1. ordered InP0.2As0.4Sb0.4 in Cm, #8: PET-OMat-S (machine-learned potential) volume 31.6 Å³ per atom
2. wurtzite CdTe: Stillinger-Weber (force field) volume 34.0 Å³ per atom; vs measured: CdTe (F-43m): volume = 34.01 Å³/atom (diffraction)
3. ordered Mg0.5Cd0.5CuO2 in P4mm, #99, at 7.5 GPa: r²SCAN+rVV10 volume 11.1 Å³ per atom
4. TaNbW5Mo in R3m: DFT (LDA) volume 15.8 Å³ per atom
5. FeCo3 in Cmmm, #65, +2.4% biaxial strain in the (001) plane: MACE-MPA-0 (machine-learned potential) volume 11.6 Å³ per atom
6. CuSbS2 in Pnma, +1% uniaxial strain along [001]: DFT (PBEsol) volume 20.1 Å³ per atom; vs measured: unstrained CuSbS2 (Pnma): volume = 20.70 Å³/atom (diffraction)
7. 2H-AlP: PET-OMAD-S (machine-learned potential) volume 20.5 Å³ per atom
8. CuInO2 in P4mm, #99, at 3 GPa: SevenNet-l3i5 (machine-learned potential) (remark: doubtful: it relaxed to a cell whose proportions differ from the given one's by over 8%) volume 13.0 Å³ per atom; vs measured: CuInO2 (R-3m) at ambient pressure: volume = 13.60 Å³/atom (diffraction)